Compound & Space group & Case & Theory & Remark & Result & observed \\
\hline
CsRb$_{3}$As$_{4}$O$_{8}$ & Pm & - & PBE+D3(BJ) & doubtful & hole effective mass (harmonic mean over directions) 3.362 m0 & - \\
AsF$_{5}$ & I4/m & - & PBE+D3(BJ) & doubtful & volume per atom 14.3 Å3/atom & AsF5 (P63/mmc): volume = 15.42 Å³/atom (diffraction) \\
Ni2SeTe & R3m & sheet, 2 layers & PBE+D3(BJ) & - & mean nearest-neighbour distance 2.369 Å; thickness between the outermost atoms 9.760 Å; avg. interlayer spacing 6.216 Å & - \\
In$_{5}$P$_{4}$As & Imm2 & - & DFT-PBE & - & unit-cell parameter a 4.248 Å; unit-cell parameter b 21.23 Å; unit-cell parameter c 5.999 Å; calculated density 4.745 g/cm³; mean nearest-neighbour distance 2.588 Å; minimum interatomic distance 2.579 Å & - \\
BaCd2Sb2 & P-3m1 & (10-11) surface, 11.2 Å film & DFT-PBE & - & calculated minimum vertical band gap 0.730 eV & - \\
α-quartz BeF$_{2}$ & - & (0001) surface, t$_{film}$ = 7.0 Å & DFT-PBEsol & - & EA 2.62 eV & - \\
PtTe & R-3m & (11-20) surface, 4.0 Å film & PW91 & doubtful: it includes the strain energy of another functional's geometry & surface energy σ 0.89 J/m2 & - \\
TaAs2 & C2/m & (110) surface, 12.5 Å film & DFT-PBEsol & - & work function Φ 5.03 eV & - \\
AlCu & P4/mmm & - & EAM (force field) & doubtful: it relaxed to a cell whose proportions differ from the given one's by over 8% & volume per atom 12.6 Å3/atom & AlCu (C2/m): volume = 14.03 Å³/atom (diffraction) \\
TiSiC2 & P3m1 & Nb substituting for Ti (site 2 of 3), 1 in 9 & DFT-PBEsol & - & unit-cell parameter a 3.177 Å; unit-cell parameter c 15.98 Å; avg. dopant–NN distance (4 neighbors) 2.023 Å; change in average atomic volume 0.633 % & - \\
MgZnO2 & P4/mmm & - & DFT (LDA) & - & ΔH$_{f}$ -2.38 eV per atom & - \\
ScGaAl$_{2}$O$_{6}$ & R3 & neutral native Al interstitial, 40-atom host supercell, chemical potentials taken from the elemental phases & DFT-PBE & - & formation energy E$_{f}$ 3.95 eV & - \\
CoNiGe$_{2}$ & Pmc2$_{1}$ & (010) surface, t$_{film}$ = 11.9 Å & DFT-PBE & - & density of states within about 0.2 eV of the Fermi energy 0.395 states/eV per atom & - \\
phenacite-type Ge$_{3}$N$_{4}$ & - & (0001) surface, t$_{film}$ = 6.2 Å & DFT-PBE & - & calculated bandgap energy 1.07 eV & - \\
Bi2O2Se & I4/mmm & (101) surface, 11.2 Å film & DFT-PBE & - & ionization potential (IP) 4.56 eV & Bi2O2Se (I4/mmm): ionisation energy = 5.1 eV (n-type, valence band level) \\
Cu$_{4}$SbAs & P4mm & neutral missing Cu atom (next to 2 As, 8 Cu and 2 Sb), cell size N$_{atoms}$ = 24 & DFT-PBE & - & density of states within about 0.4 eV of the Fermi energy 0.343 states/eV per atom & - \\
NiSbS & P213 & neutral Sb-on-S antisite, 24-atom cell & DFT (LDA) & - & density of states within about 0.4 eV of the Fermi energy 0.448 states/eV per atom & - \\
TaGeSi & P3$_{2}$12 & (0001) surface, t$_{film}$ = 11.2 Å & DFT-PBE & - & surface energy σ 2.00 J/m2 & - \\
Al$_{6}$As$_{2}$PSb$_{3}$ & P31m & neutral missing As atom, 36-atom host supercell, chemical potentials taken from the elemental phases & LAK & doubtful: it includes the strain energy of another functional's geometry & formation energy E$_{f}$ 3.87 eV & - \\
rutile-type ZrO$_{2}$ & - & F-for-O substitution, 1 in every 16 substituted & DFT-r2SCAN & - & unit-cell parameter a 4.892 Å; unit-cell parameter c 3.262 Å; avg. dopant–NN distance (3 neighbors) 2.286 Å; change in average atomic volume 1.162 % & - \\
orthorhombic CrB & - & (001) surface, t$_{film}$ = 4.3 Å & MACE-MPA-0 (machine-learned potential) & - & surface energy σ 3.71 J/m2 & - \\
Ga2PAs & P3m1 & (11-20) surface, 7.8 Å film & DFT-PBE & - & EA 3.79 eV & - \\
L10 NiFe & P4/mmm & (110) surface, t$_{film}$ = 10.5 Å & DFT-PBEsol & - & density of states within about 0.2 eV of the Fermi energy 0.863 states/eV per atom; spin polarization near the Fermi level -59.45 %; maximum site-projected spin moment 2.911 μB & - \\
NiCuZn$_{2}$ & Pmmm & Pd-for-Ni substitution, in-plane biaxial strain of -2.4%, (010)-oriented ({001} in the tetragonal setting), 1 of 8 sites doped & DFT-PBEsol & - & density of states within about 0.4 eV of the Fermi energy 0.376 states/eV per atom & - \\
orthorhombic Fe$_{2}$N & - & - & DFT-PBEsol & - & density of states within about 0.4 eV of the Fermi energy 0.997 states/eV per atom; spin polarization near the Fermi level -50.82 %; maximum site-projected spin moment 1.545 μB & ordered moment = 0.06 μB (for Fe, average moment per Fe) \\
In4Al3GaS2Se6 & P3m1 & - & revPBE+D3(BJ) & doubtful: it includes the strain energy of another functional's geometry & mixing enthalpy with respect to P3m1 In$_{2}$Ga$_{2}$SSe$_{3}$ and P3m1 In$_{2}$Al$_{2}$SSe$_{3}$ -4.613 meV atom⁻¹ & - \\
villiaumite (NaF) & - & (001) surface, t$_{film}$ = 6.9 Å & revPBE+D3(BJ) & - & ionization potential (IP) 6.67 eV & - \\
YAl2Si2 & P-3m1 & (11-20) surface, 10.4 Å film & r2SCAN+SOC & - & calculated bandgap energy 0.00 eV & bulk YAl2Si2 (CaAl2Si2 type, P-3m1): band gap = 0 eV (a metal, no gap) \\
SnHfO4 & Cmmm & (100) surface, 13.5 Å film & HSE06@PBE & - & ionization potential (IP) 8.71 eV & - \\
wurtzite-derived ZnSiN$_{2}$ & - & (100) surface, t$_{film}$ = 13.1 Å & DFT-PBE & - & EA 3.27 eV & - \\
ZrPCl & P3m1 & Se-for-Cl substitution, +2.4% biaxial strain in the (0001) plane, 1/9 doping & MACE-MPA-0 (machine-learned potential) & doubtful: it includes the strain energy of another functional's geometry & energy of substitution 1.08 eV & - \\
Hf$_{3}$ZrC$_{4}$ & Pmmm & - & DFT-r2SCAN & - & unit-cell parameter a 3.294 Å; unit-cell parameter b 4.659 Å; unit-cell parameter c 6.588 Å & - \\